Simulation summary

| formula | space group | method | remark | result | lab value |
|---|---|---|---|---|---|
| HfGa$_{3}$Al$_{2}$ | No. 65 | r2SCAN | - | wavelength of the dip in R(λ) 550 nm; reflectance at the dip minimum 63 % | - |
| ScZn$_{5}$ | No. 12 | r2SCAN | - | mean atomic volume 16 A^3/atom | - |
| Mg$_{6}$In$_{2}$Ga | No. 12 | r2SCAN | - | imaginary part of the interband dielectric function at 0.5 eV 163; imaginary part of the interband dielectric function at 0.75 eV 105; imaginary part of the interband dielectric function at 1 eV 82; imaginary part of the interband dielectric function at 1.25 eV 49; imaginary part of the interband dielectric function at 1.5 eV 36; imaginary part of the interband dielectric function at 2 eV 17 | - |
| CaNiFeO(PO$_{4}$)$_{2}$ | No. 62 | r2SCAN+U | - | m$_{e}$* 3.50 m_0 | - |
| CuNiSe$_{2}$ | No. 2 | r2SCAN | - | Cu 3d orbital occupancy per atom 9.7; occupied Cu 3d band center relative to the Fermi level -2.86 eV; Ni 3d orbital occupancy per atom 8.8; occupied Ni 3d band center relative to the Fermi level -1.99 eV; Se 4p orbital occupancy per atom 4.6; occupied Se 4p band center relative to the Fermi level -4.19 eV | - |
| Sr$_{2}$GaTcO$_{6}$ | No. 225 | r2SCAN | - | mean atomic volume 12 A^3/atom | - |
| La$_{2}$Rh$_{6}$P | No. 225 | r2SCAN | - | 5d-projected local density of states at the Fermi level per eV per lanthanum atom 0.20; 4f-projected local density of states at the Fermi level per eV per lanthanum atom 0.030; 4d-projected local density of states at the Fermi level per eV per rhodium atom 1.17; 3p-projected local density of states at the Fermi level per eV per phosphorus atom 0.22 | - |
| BaSrPtAg | No. 216 | r2SCAN | - | density of states at the Fermi energy including spin-orbit interaction 0.56 per eV per atom | - |
| Cs$_{2}$OsCl$_{2}$F$_{4}$ | No. 69 | HSE06 | - | theoretical direct gap E$_{g}$^dir 2.03 eV | - |
| LiAgInF5 | C2/c | r2SCAN | - | energy spacing of the two uppermost valence bands 0.00 eV | - |
| Pr$_{4}$CuBr$_{5}$ | No. 12 | HSE06 | 4f levels left out | theoretical E$_{gap}$ 0.0 eV | - |
| Au2GaSn8 | C2/m | r2SCAN | - | V$_{zz}$(Ga) 7.61 ×10²¹ V/m²; electric field gradient asymmetry η at the gallium nucleus 0.50; modulus of the gallium nuclear quadrupole coupling e²Qq/h 31.5 MHz; highest nuclear quadrupole resonance frequency of gallium 16.4 MHz | - |
| GaSbS3 | Pnma | r2SCAN+rVV10 | - | m$_{e}$* 0.73 m_0 | - |
| KSrInAs$_{2}$ | No. 12 | r2SCAN+rVV10 | - | average Bader volume per K atom 24.7 Å3; average Bader volume per Sr atom 21.6 Å3; average Bader volume per In atom 24.4 Å3; average Bader volume per As atom 42.6 Å3 | - |
| B2S3 | R-3c | r2SCAN+rVV10 shifted to the HSE06 gap | - | n$_{∞}$ 2.40; ion-clamped dielectric constant 5.77; 589 nm refractive index 2.65; long-wavelength birefringence 0.762; birefringence at 589 nm 1.032; E$_{onset}$ (direct absorption, α = 1/μm) 2.23 eV | - |
| ZrMn$_{3}$B$_{2}$ | No. 191 | r2SCAN | - | mean atomic volume 11 A^3/atom | - |
| BaSrGa2 | Amm2 | r2SCAN | - | mean atomic volume 34 A^3/atom | - |
| Sr$_{2}$Pd$_{4}$AuSb$_{3}$ | No. 115 | r2SCAN | - | minimum palladium–antimony bond distance d$_{min}$ 2.60 angstrom; minimum palladium–gold bond distance d$_{min}$ 2.69 angstrom; minimum strontium–gold bond distance d$_{min}$ 3.49 angstrom | - |
| NaInP$_{2}$O$_{7}$ | No. 5 | r2SCAN | - | mean atomic volume 12 A^3/atom | NaInP2O7 (P21/c): volume 12.70 Å³/atom (293 K, diffraction) |
| ScHfNi$_{2}$Al$_{4}$ | No. 38 | r2SCAN | - | volume-normalised absorption cross-section of a small spherical particle in water over 400–700 nm 16 μm²/μm³; volume-normalised absorption cross-section of a small spherical particle in water over 700–1350 nm 3.9 μm²/μm³ | - |
| BaYAgTe$_{3}$ | No. 11 | r2SCAN+rVV10 | - | mean atomic volume 33 A^3/atom | BaYAgTe3 (Cmcm): volume 31.42 Å³/atom (diffraction) |
| Rb$_{3}$NbF$_{8}$ | No. 186 | r2SCAN | - | Rb 4p orbital occupancy per atom 6.0; occupied Rb 4p band centre relative to the VBM -8.03 eV; Nb 4d orbital occupancy per atom 2.1; occupied Nb 4d band centre relative to the VBM -5.24 eV; F 2p orbital occupancy per atom 5.6; occupied F 2p band centre relative to the VBM -3.20 eV | - |
| NH4BPO4F | P213 | r2SCAN | - | mean atomic volume 9 A^3/atom | volume 9.11 Å³/atom (293 K, diffraction) |
| Pd6Ag5Ga | Immm | r2SCAN | - | Ga 4p orbital occupancy per atom 2.0; occupied Ga 4p band center relative to the Fermi level -3.84 eV | - |
| C8H10CdK2N2 | C2/c | r2SCAN+rVV10 | - | average Bader volume per K atom 21.0 Å3; average Bader volume per Cd atom 18.8 Å3; average Bader volume per C atom 18.7 Å3; average Bader volume per N atom 20.5 Å3; average Bader volume per H atom 5.3 Å3 | - |
| Sc3CuGe3 | C2/m | r2SCAN | - | C$_{44}$ 76.9 GPa; C$_{55}$ 56.7 GPa; C$_{66}$ 62.6 GPa; C$_{15}$ -0.4 GPa; C$_{25}$ 4.8 GPa; C$_{35}$ -0.2 GPa | - |
| LiEu$_{2}$RuO$_{6}$ | No. 14 | r2SCAN | - | minimum ruthenium–oxygen bond distance d$_{min}$ 1.94 angstrom; minimum lithium–oxygen bond distance d$_{min}$ 2.00 angstrom; minimum europium–oxygen bond distance d$_{min}$ 2.30 angstrom | - |
| NpSn$_{2}$Cl$_{8}$ | No. 12 | r2SCAN+rVV10 | - | m*$_{e}$ (∥ layers) 11 m_0; electron DOS effective mass 7.8 m_0; effective density of states at the conduction band edge at 300 K 5.5e+20 cm^-3; E(next same-spin CB) − E(lowest CB) 0.00 eV; absolute energy difference between the majority- and minority-spin conduction band edges 0.59 eV; hole effective mass 2.2 m_0 | - |
| La2GeSe | P4/mmm | r2SCAN+rVV10 | - | bulk modulus B$_{0}$ 67 GPa | - |
| BaSr$_{4}$Nb$_{5}$O$_{15}$ | No. 123 | r2SCAN | - | volume-normalised absorption cross-section of a small spherical particle in water over 400–700 nm 13 μm²/μm³; volume-normalised absorption cross-section of a small spherical particle in water over 700–1350 nm 52 μm²/μm³ | - |
| BaNi12B6 | R-3m | r2SCAN | - | minimum nickel–boron bond distance d$_{min}$ 2.02 angstrom; minimum barium–nickel bond distance d$_{min}$ 3.17 angstrom | - |
| YAuBi$_{2}$ | No. 129 | r2SCAN+rVV10 | - | G 21.9 GPa; Young's modulus (Y) 59.6 GPa; Poisson's ratio ν 0.36; crystallographic density D$_{x}$ 11.4 g/cm^3; incompressibility K 72.6 GPa; universal elastic anisotropy index 0.22 | - |